{"compound": "cubic NbW", "space_group": "Fd-3m", "system": "uniaxial strain ε = -2% along [001]", "method": "PBEsol+DMFT", "maximum dynamically screened moment of a d shell in the paramagnetic state [μ_B]": 0.089, "highest instantaneous on-site magnetic moment of the d electrons [μ_B]": 1.709, "mass enhancement m*/m": 1.053}
{"compound": "cubic TiMo3CN3", "space_group": "Pm-3m", "method": "HSE06", "bulk modulus B [GPa]": 360}
{"compound": "CsRbKSb", "space_group": "F-43m", "method": "HSEsol", "cell volume per atom [Å³ per atom]": 40.8}
{"compound": "ScZrTaO6", "space_group": "P42nm", "system": "+2.4% biaxial strain in the (001) plane", "method": "r²SCAN+rVV10", "calculated Eg [eV]": 3.74}
{"compound": "Ba2LuFeO6", "space_group": "Fm-3m", "method": "PBEsol", "remark": "not the ground state; without LO-TO splitting", "highest-frequency Γ mode without LO–TO splitting [cm^-1]": 711}
{"compound": "orthorhombic CuTi2SbP2", "space_group": "Pmm2", "method": "WC", "DOS near EF (about ±0.4 eV) [states/eV per atom]": 0.689}
{"compound": "monoclinic Al2S2ClBr", "space_group": "Cm", "system": "under biaxial strain of +2.4% in the (010) plane", "method": "rVV10", "E_strain [meV/atom]": 2.478, "⟨σ∥⟩ (tension positive) [GPa]": 0.688}
{"compound": "cubic perovskite strontium metasilicate", "expt.": "SrSiO3 (C2/c): volume = 14.92 Å³/atom (293 K, diffraction)", "method": "r²SCAN", "cell volume per atom [Å³ per atom]": 9.8}
{"compound": "Al2B3N5", "space_group": "Imm2", "system": "+1% biaxial strain in the (001) plane", "method": "HSE06", "calculated Eg [eV]": 4.54}
{"compound": "tetragonal Fr2ZnF4", "space_group": "I4/mmm", "method": "r²SCAN", "static dielectric constant": 9.6}
{"compound": "trigonal Ti6C", "space_group": "P-31m", "method": "HSE06", "ΔHf [eV per atom]": -0.31}
{"compound": "K2RbPS4", "space_group": "I-42m", "method": "HSE06", "calculated direct gap Eg,dir [eV]": 3.828, "hole conductivity effective mass (directional harmonic mean) [mₑ]": 1.901}
{"compound": "tetragonal MgCdSe2", "space_group": "P-4m2", "system": "under biaxial strain of +1.5% in the (100) plane", "method": "PBEsol", "cell volume per atom [Å³ per atom]": 27.5}
{"compound": "monoclinic HfPtS2Se2", "space_group": "Cm", "method": "rev-vdW-DF2", "remark": "doubtful: the cells may differ in a second way, such as a distortion that only some of them made, so their differences needn't come from the stated change", "effective mass of electrons [mₑ]": 0.52}
{"compound": "tetragonal RuIn3", "space_group": "P42/mnm", "method": "PET-OMAD-S+D3(BJ) (machine-learned potential)", "frequency of the lowest Γ-point optical mode (negative values denote imaginary frequencies) [cm^-1]": 47.49}
{"compound": "InAl4Sb5", "space_group": "I-4m2", "system": "-2.4% biaxial strain in the (001) plane", "method": "HSE06", "calculated Eg [eV]": 1.49}
{"compound": "tetragonal MgInBr2Cl", "space_group": "P4/mmm", "method": "PBEsol", "remark": "without LO-TO splitting", "highest-frequency Γ mode without LO–TO splitting [cm^-1]": 340}
{"compound": "Ag2GaBSSe3", "space_group": "P1", "system": "+2% biaxial strain in the (001) plane, other dimensions held", "method": "PBEsol", "E_strain [meV/atom]": 7.587, "⟨σ∥⟩ (tension positive) [GPa]": 2.851}
{"compound": "cubic Zr6PtZn", "space_group": "Pm-3", "method": "PBEsol", "remark": "doubtful", "electron-phonon coupling constant λ": 1.087, "average distance an electron travels between collisions at 300 K [nm]": 1.473}
{"compound": "triclinic NaVOBr3Cl", "space_group": "P1", "method": "r²SCAN+rVV10", "density [g/cm³]": 3.733, "mean distance to the closest neighbouring atom [Å]": 2.246, "cell length b [Å]": 6.677, "mean distance d_avg of the 14 nearest atoms from the Na site [Å]": 3.364}
{"compound": "monoclinic Sr2AgIn3", "space_group": "Cm", "method": "MACE-MPA-0 (machine-learned potential)", "bulk modulus B [GPa]": 32}
{"compound": "trigonal Li2TeO3 (lithium tellurite)", "space_group": "P321", "method": "PBEsol", "frequency of the lowest Γ-point optical mode (negative values denote imaginary frequencies) [cm^-1]": -225.9, "relative permittivity εr (electronic contribution, averaged over directions)": 3.742, "directionally averaged long-wavelength refractive index": 1.934, "signed birefringence (nε − nω)": -0.139}
{"compound": "tetragonal TiWCu", "space_group": "P4/nmm", "system": "under biaxial strain of +2.4% in the (110) plane", "method": "LDA", "DOS near EF (about ±0.2 eV) [states/eV per atom]": 0.558}
{"compound": "orthorhombic MoRhAg", "space_group": "Imm2", "method": "HSEsol", "cell volume per atom [Å³ per atom]": 14.6}